Simulation summary

compound; space group; case; method; remark; result; measured
zinc(II) selenide; -; (110)-oriented surface, 15.9 Å thick film; PBE; -; surface formation energy 0.4 J/m2; surface energy 0.6 J/m² ((110) face, fracture energy, fracture experiments)
platinum monosulfide; P42/mmc; (101)-oriented surface, 12.2 Å thick film; PET-MAD-S 1.6 (machine-learned potential); -; surface formation energy 1.1 J/m2; -
CoNiSi4; R-3m; (11-20)-oriented surface, 5.7 Å thick film; MACE-MPA-0 (machine-learned potential); -; surface formation energy 1.4 J/m2; -
nickel monoaluminide; R-3m; -; PBEsol; -; atomic volume 12 Å³ per atom; NiAl (Pm-3m): volume 11.96 Å³/atom (diffraction)
CuScSe2; I-42d; (110)-oriented surface, 6.0 Å thick film; PET-OMat-S (machine-learned potential); -; surface formation energy 0.3 J/m2; -
HfZrTi2O8; Pm; neutral O vacancy (V_O) (site 3 of 8), pure-element reservoirs, 24-atom supercell; MACE-MPA-0 (machine-learned potential); doubtful; E_form 5.5 eV; -
Co3NiSi8; Pm-3m; Mn substituting for Co (Mn_Co), substituted fraction x = 1/6; PBEsol; -; "N(E) within ~0.4 eV of EF 0.368 states/eV per atom; spin polarisation in the vicinity of the Fermi level -5.94 %; net spin magnetic moment per cell 0.572 Bohr magnetons; maximum site-projected spin moment 0.469 Bohr magnetons"; -
wolframite-type MgWO4; P2/c; (010) surface, 5.8 Å film; r2SCAN; -; ionization energy 7.5 eV; -
Mg3Au; P63/mmc; (0001)-oriented surface, 4.2 Å thick film; PBEsol; -; theoretical band gap Eg 0.0 eV; -
RuNiGe2; Pmn21; (010)-oriented surface, 11.3 Å thick film; PBE; -; "avg. NN distance rNN 2.417 angstrom; slab thickness between the outermost nuclei 10.32 angstrom; minimum nearest-neighbour distance 2.392 angstrom"; -
B3NP2; Imm2; neutral P-on-B antisite (P_B) (next to 2 N), 30-atom supercell; r2SCAN; doubtful: the result may have an error that comes from the set-up or the analysis; average displacement of first-nearest-neighbor atoms away from the defect site 0.416 angstrom; -
V2WTi; Fm-3m; (110)-oriented surface, 8.7 Å thick film; PBEsol; -; N(E) within ~0.2 eV of EF 1.596 states/eV per atom; -
SiGeO4; C2221; -; PBE; -; "mean electronic dielectric constant ε∞ 2.534; static refractive index n(0) averaged over directions 1.592"; -
Ga6N5As; P3m1; neutral Ga vacancy (V_Ga) (site 6 of 6), 36-atom supercell; r2SCAN+D3(BJ); -; N(E) within ~0.4 eV of EF 0.068 states/eV per atom; -
Ta2W2Mo3; C2/m; (110) surface, 13.1 Å film; LDA; doubtful: it includes the strain energy of another functional's geometry; surface formation energy 3.6 J/m2; -
indium; -; (10-11)-cut slab, slab thickness of about 12 Å; PW91; -; work function Φ 3.7 eV; -
MgZn2O3; P3m1; -; PBEsol; -; "theoretical largest Eg near the Fermi energy 1.140 eV; theoretical ε(lowest unoccupied) − ε(highest occupied) 1.140 eV"; MgZn2O3 (alloy, P63mc): band gap 3.99 eV (film, optical transmission)
YPb2TaO6; Amm2; (010)-oriented surface, 12.4 Å thick film; PBE; -; ionization energy 5.7 eV; -
cubic CsO4Cl; -; (001)-oriented surface, 16.2 Å thick film; PBE; -; EA 1.8 eV; -
ZnAl6SiN8; Pm; neutral Zn-on-N antisite (Zn_N) (site 5 of 6), 32-atom supercell; PBE; -; "net spin magnetic moment per cell 1 Bohr magnetons; maximum site-projected spin moment 0.068 Bohr magnetons"; -
B2PSb; P3m1; (11-20)-oriented surface, 8.7 Å thick film; PBE; -; surface formation energy 0.8 J/m2; -
Hf2N2ClBr; R3m; sheet, 3 layers; LDA; doubtful; ionization energy 5.7 eV; -
Hg3Li; P63/mmc; (0001)-oriented surface, 12.0 Å thick film; r2SCAN; -; work function Φ 3.8 eV; -
WMo; Cmmm; (100)-oriented surface, 4.8 Å thick film; PBE; -; work function Φ 4.1 eV; -